Simulation summary

crystal, space group, system, theory, remark, result, experiment
Sr2PbO4-type Cd2SnO4, -, structure relaxed at the r²SCAN level, HSE06 hybrid DFT, -, calculated band gap 2.0 eV, -
A15 Ti3Ir, -, -, revTPSS, -, lattice constant a 4.969 Å, a = 5.007 Å (Cr3Si type (A15))
AlB2-type ZrB2, "P6/mmm, #191", -, MS2, -, volume 10 Å³ per atom, volume 10.18 Å³/atom (diffraction)
CdSiO3, P21/c, -, "PET-OMATPES (a learned potential that was trained on r2SCAN), at its own relaxed structure and not DFT's", -, formation energy -2.3 eV per atom, "formation enthalpy -1189 kJ/mol (monoclinic, 298 K)"
1T-ZrS2, -, -, revTPSS, it relaxed far from the starting structure; without LO-TO splitting, highest zone-center phonon 335 cm⁻¹, "highest zone-centre phonon 334 cm⁻¹ (1T trigonal, 300 K, micro-Raman spectroscopy)"
matlockite-type BaClF, -, -, RPBE, -, longitudinal speed of sound 3.56 km/s; transverse speed of sound 1.88 km/s; Debye temperature 212 K, -
Cu1 H1, "P63mc, #186", -, DFT-LDA, -, isotropic shear modulus 36.2 GPa; isotropic Young's modulus 99.9 GPa; isotropic Poisson's ratio 0.382; elastic constant C11 186 GPa; elastic constant C12 118 GPa; elastic constant C13 118 GPa, -
CuAu-I-type MnPt, -, -, r2SCAN meta-GGA, -, formation energy -0.8 eV per atom, -
monoclinic GaTe, C2/m, -, revTPSS, without LO-TO splitting, highest zone-center phonon 280 cm⁻¹, "highest zone-centre phonon 280 cm⁻¹ (monoclinic layered, 300 K, Raman spectroscopy)"
perite PbBiO2Cl, -, -, SCAN, -, lattice constant a 5.638 Å; lattice constant b 12.393 Å; lattice constant c 5.585 Å, "a = 5.627, b = 12.425, c = 5.575 Å (diffraction, on the paper's own axes)"
3R-ZrCl2, -, -, B3LYP, it relaxed far from the starting structure, formation energy -1.8 eV per atom, "ZrCl2 (phase not stated): formation enthalpy -502 kJ/mol, or -1.734 eV/atom (298.15 K)"
LaTi2Al20, Fd-3m, -, SCAN, -, volume 17 Å³ per atom, "volume 17.52 Å³/atom (298 K, diffraction)"
Ba4 Li1 O12 Ta3, "P63mc, #186", -, r2SCAN0, -, calculated band gap 5.8 eV, -
tetragonal zircon BiVO4, "I41/amd, #141", -, vdW-DF-cx, -, bulk modulus 120 GPa, BiVO4 (C2/c): bulk modulus 150 GPa
3C-SiC, F-43m, -, r2SCANh, -, isotropic shear modulus 207 GPa; isotropic Young's modulus 479 GPa; isotropic Poisson's ratio 0.157; elastic constant C11 422 GPa; elastic constant C12 138 GPa; elastic constant C13 138 GPa, "shear modulus 186 GPa (β), Young's modulus 440 GPa (3C), Poisson's ratio 0.17 (3C, 298 K, isotropic aggregate average from single-crystal elastic constants), C11 390 GPa (cubic), C12 142 GPa (cubic)"
perovskite RbCoF3, -, -, BLYP, -, lattice constant a 4.220 Å, "a = 4.138 Å (cubic perovskite, 298 K)"